Calculated properties

Compound; Symmetry; Case; Method; Remark; Theoretical Eg [eV]; observed
hexagonal Ti4AlSnC2 (11-20); P-6m2, No. 187; 4.6 Å thick; hybrid DFT (HSE06); -; 0.00; -
orthorhombic NbW4Mo; Amm2, No. 38; -; hybrid DFT (HSE06); -; 0.00; -
cubic VMo (110); Fd-3m, No. 227; 10.8 Å thick; hybrid DFT (HSE06); -; 0.00; -
monoclinic Ca4Ag2BiSbS8; C2/m, No. 12; -; DFT (LDA); -; 0.97; -
tetragonal ZrCuGeAs; P4/nmm, No. 129; -; AM05; -; 0.00; -
rhombohedral PtPdAgB (11-20); R3m, No. 160; 6.1 Å thick; BLYP; -; 0.00; -
RbHgSbSe3; P21/c; (001) surface, 4.2 Å film; DFT-PBEsol; -; 1.12; bulk RbHgSbSe3 (P21/c): band gap = 1.7 eV (powder, diffuse reflectance)
tetragonal CoPt4; I4/m, No. 87; -; hybrid DFT (HSE06); -; 0.00; -
tetragonal Rh4PtGa5 (110); P4/mmm, No. 123; 4.1 Å thick; hybrid DFT (HSE06); -; 0.00; -
rhombohedral Ta2V3W; R-3m, No. 166; -; DFT-PBEsol; -; 0.00; -
tetragonal Ga2SiS; I-42d, No. 122; -; DD-RSH-CAM; -; 1.99; -
trigonal KMgSbCl6; P312, No. 149; -; OFR2; -; 3.45; -
tetragonal CaCo2P2 (100); P4/nmm, No. 129; 11.5 Å thick; BEEF-vdW; -; 0.00; -
monoclinic Ca2Fe2Ge2N (010); C2/m, No. 12; 3.9 Å thick; hybrid DFT (HSE06); -; 0.00; -
tetragonal Zr2NbPd; P4/mmm, No. 123; -; optB88-vdW; -; 0.00; -
CsKS; P4/nmm; -; hybrid DFT (HSE06); -; 3.26; -
tetragonal MgTi2Pt2 (101); P4/mbm, No. 127; 9.6 Å thick; HSE12s; -; 0.00; -
Mn2Pt6Ni; Fmmm; (001) surface, 11.6 Å film; PBEsol+DMFT; not the ground state; 0.00; -
Cd4HgS2Se3; R3m; (11-20) surface, 6.4 Å film; TASK; -; 2.33; -
monoclinic Ag6ZnGa5 (010); C2/m, No. 12; 13.1 Å thick; DFT (LDA); -; 0.00; -
monoclinic SbSeCl; C2/m, No. 12; sheet, 2L; HSE06+D3; -; 1.68; -
tetragonal AlB2P2As; I-4m2, No. 119; -; GW (G0W0 from r²SCAN); -; 1.37; -
Ca3YZr2N6; -; (010) film, about 10 Å thick ({11-20} on the underlying hexagonal axes); DFT-PBEsol; -; 0.00; -
monoclinic HfZrS2Se2; P2_1/m, No. 11; sheet, 1 monolayer; r²SCAN+D3(BJ)-ATM; -; 1.11; -